compound, space group, case, theory, volume [Å³ per atom], experiment
NaCl-type strontium oxide, -, at a pressure of 6 GPa, rigid-ion Morse (force field), 15.9, "SrO (Fm-3m) at ambient pressure: volume = 17.19 Å³/atom (298 K, diffraction)"
BaNbMnSb2, I-4m2, -, SevenNet-0 (machine-learned potential), 27.3, -
Li6AsPO8, P23, -, SevenNet-0 (machine-learned potential), 10.4, -
TiNb2TaC4, "P2/m, no. 10", +0.8% (010) biaxial strain, r²SCAN, 11.1, -
GeSi3O8, Pmmm, -0.5% uniaxial strain along [001], GGA-PBE, 8.5, -
hexagonal antiperovskite NaBa3N, -, -3% (10-10) biaxial strain, GGA-PBEsol, 40.0, -
Zn8S7Se, P3m1, +0.75% biaxial strain in the (0001) plane, Stillinger-Weber (force field), 20.3, -
Mg3ZnO4, "R-3m, no. 166", at a pressure of 9 GPa, rigid-ion Morse (force field), 9.0, -
Nb2CSi, "Pmmn, no. 59", at a pressure of 4 GPa, PET-OMAD-S (machine-learned potential), 13.6, -
IrPtNiAl3, "P4mm, no. 99", -, GGA-PBEsol, 13.2, -
Li2HOCl, "Pnma, no. 62", -, SevenNet-l3i5 (machine-learned potential), 15.3, -
MoWS2Se2, "P-6m2, no. 187", -0.75% (0001) biaxial strain, GFN1-xTB (tight binding), 18.0, -